trigonal Se (P3221); PET-MAD-S 1.6+D3(BJ) (machine-learned potential) (remark: doubtful: it relaxed to a cell whose proportions differ from the given one's by over 8%); volume 27.6 Å³/atom; vs measured: volume 27.10 Å³/atom (diffraction)